Computed values

[r2SCAN] D022 TiAl₃: volume = 16 Å³/atom
[BLYP] trigonal Cd₂HgZnS₄ in #156: formation energy = -0.7 eV/atom
[BEEF-vdW] rhombohedral In₂GeO in #166: formation energy = -0.5 eV/atom
[PBEsol] monoclinic Sr₂Ti₂SnO₈ in #12: static dielectric constant = 41
[HSE06] brookite TiO₂, strained +2.25% in shear between [100] and [001]: mean distance to the nearest neighbour = 1.873 Å, shortest distance from Ti to its first shell of neighbours = 1.846 Å, longest distance from Ti to its first shell of neighbours = 2.067 Å
[PBEsol] In7Sn2 in P-31m, +1.6% biaxial strain in the (11-20) plane, other dimensions held: energy relative to the unstrained cell = 3.988 meV/atom, mean in-plane stress, positive in tension = 1.559 GPa
[r2SCAN] rhombohedral Cd₃Be₂SSe₄ in #160: lowest optical phonon at the zone centre (negative if imaginary) = 23.35 cm⁻¹
[PET-OMAD-S (machine-learned potential)] rhombohedral CdZn₄S₄Se in #160 (remark: without LO-TO splitting): highest zone-center phonon frequency = 333 cm-1
[PBEsol] orthorhombic RuGa₂ in #70, at 6 GPa: volume = 13 Å³/atom
[WC] tetragonal LaAgBi₂ in #129: computed band gap = 0.0 eV
[MACE-MPA-0+D3(BJ) (machine-learned potential)] orthorhombic SrHfO₃ in #63, +3% biaxial (001) strain at constant perpendicular cell length: energy relative to the unstrained cell = 23.01 meV/atom, mean in-plane stress, positive in tension = 8.453 GPa
[rVV10] monoclinic NbSn₂PtSe₈ in #10: lowest optical phonon at the zone centre (negative if imaginary) = -77.89 cm⁻¹
[r2SCAN] monoclinic Ba₃Ca₃Se₅S in #8: volume = 31 Å³/atom
[LDA] tetragonal HfTaCu in #129: density of states within about 0.2 eV of the Fermi level = 1.263 states/eV per atom
[PBEsol] cubic VAg₃ in #221 (remark: without LO-TO splitting): highest zone-center phonon frequency = 197 cm-1
[HSE06] rhombohedral KYSeTe in #160: computed smallest direct gap = 3.098 eV
[PBEsol] HfRuCuSi2 in I-4m2: bulk modulus = 190 GPa
[HSE06] tetragonal FeCo₄Ge₃ in #123: density of states within about 0.2 eV of the Fermi level = 0.193 states/eV per atom, spin polarisation near the Fermi level = 39.36 %, largest spin moment on one atom = 3.370 μB
[SevenNet-l3i5 (machine-learned potential)] monoclinic InGaAl₄N₃P₃ in #8, uniaxial strain ∥ [100]: -3%: lowest optical phonon at the zone centre (negative if imaginary) = 78.77 cm⁻¹
[DD-RSH-CAM] AgGaBr2I2 in P1: computed band gap = 5.0 eV
[PBEsol] orthorhombic HgCdSeTe in #24 (remark: without LO-TO splitting): highest zone-center phonon frequency = 177 cm-1
[r2SCAN] orthorhombic ordered Zn₀.₅Hg₀.₅S in #31, biaxially strained by -0.75% in the (001) plane (remark: without LO-TO splitting): highest zone-center phonon frequency = 331 cm-1
[PBEsol+D3(BJ)] cubic ZnTe, uniaxial strain ∥ [001]: +1.2%: volume = 27 Å³/atom; vs experimental value: unstrained ZnTe (F-43m): volume 28.08 Å³/atom (diffraction)
[PBEsol] tetragonal HfZr₂Ni in #123, in the HfZr₂Pd lattice (remark: without LO-TO splitting): highest zone-center phonon frequency = 171 cm-1
[MACE-MPA-0 (machine-learned potential)] monoclinic CdHg₂In₃Sb₃Te₃ in #8: lowest optical phonon at the zone centre (negative if imaginary) = 25.14 cm⁻¹
[r2SCAN] monoclinic Cu₂Al₂STe₃ in #5: mean electron effective mass = 0.22 m_e
[MN12-SX] tetragonal Tl₂HgSiSe₄ in #121, +3% biaxial (100) strain at constant perpendicular cell length: computed band gap = 1.9 eV
[r²SCAN+D3(BJ)] monoclinic HfCl₂IBr in #7: formation energy = -1.9 eV/atom
[MACE-MPA-0 (machine-learned potential)] rhombohedral Sr₂TlIO₆ in #146 (remark: without LO-TO splitting): highest zone-center phonon frequency = 644 cm-1
[MACE-MPA-0 (machine-learned potential)] theta-MnN in #139, uniaxial strain ∥ [110]: +1.5% (remark: doubtful): volume = 9 Å³/atom
[r²SCAN+rVV10] LaZn3Al in I4mm: formation energy = -0.4 eV/atom
[HISS] rhombohedral InGa₅AlSb₇ in #160: computed smallest direct gap = 0.915 eV